Within our DFT code (r2SCAN), a crystal of SnS grown at anion share 1 and a temperature of 700 °C, with sodium doping of 10^19.63 per cm³ is found to have a base-10 logarithm of the hole concentration per cm³ of 20.42, a compensating charge density (log10 of the value in cm⁻³) of 15.35, a log₁₀ solid solubility (cm⁻³) of 20.73 and a dopant supersaturation of -0.343 eV.

L12 lanthanum tristannide [Pm-3m] was studied in DFT (PBE), where its atomic volume equals 28.0 Å³/atom. Measurements on it find a volume of 27.17 Å³/atom (diffraction).

Within DFT (PBEsol), calcium magnesium silicide [P6₃/mmc] is found to have a mass per unit volume of 2.32 g/cc and a density of states at the Fermi level of 0.15 per eV per atom.

Within VASP (PBEsol with hybrid band edges), beryllium-doped BAs containing 10 mol% BP, with a dopant concentration of 10^18.75 cm⁻³, after growth in 10^−3 bar of hydrogen at 900 °C and anion share 0.25 followed by annealing at 575 °C is found to have a base-10 logarithm of the hole concentration per cm³ of 18.75 and a dopant supersaturation of -0.191 eV.